Simulation summary

## cubic Laves phase ZrZn$_2$
PBE results
atomic volume: 17 A^3/atom
measured: volume = 16.86 Å³/atom (diffraction)

## NaCl (sodium chloride), -0.8% axial strain in the [110] direction
PET-OMat-S (machine-learned potential) results
atomic volume: 23 A^3/atom
measured: unstrained NaCl (Fm-3m): volume = 22.19 Å³/atom (diffraction)